DFT results

| Crystal | Symmetry | System | Theory | Remark | Highest phonon wavenumber at q = 0 (without LO–TO splitting) [cm^-1] | experiment |
|---|---|---|---|---|---|---|
| AlSiTe3 | C2/m, #12 | - | r2SCAN+rVV10 | without LO-TO splitting | 503 | - |
| VYO4 | I41/amd, #141 | at 1.5 GPa | r²SCAN | without LO-TO splitting | 923 | VYO4 (I41/amd) at ambient pressure: highest zone-centre phonon 891 cm⁻¹ (powder, FT-Raman) |
| η-Ti3N2 | - | - | HSE | without LO-TO splitting | 568 | - |
| PdCs2H4 | P42/mnm, #136 | +3.6% axial strain in the [001] direction | r²SCAN | without LO-TO splitting | 1865 | - |
| spinel Al2CdO4 | - | - | GGA-PBEsol | without LO-TO splitting | 761 | - |
| TaPtGa | F-43m | - | PET-OMAD-S (machine-learned potential) | without LO-TO splitting | 201 | - |
| Zr2N2Se | P63/mmc, #194 | at 12 GPa | LDA | without LO-TO splitting | 666 | - |
| Sn2LiI5 | C2, #5 | - | r²SCAN | without LO-TO splitting | 212 | - |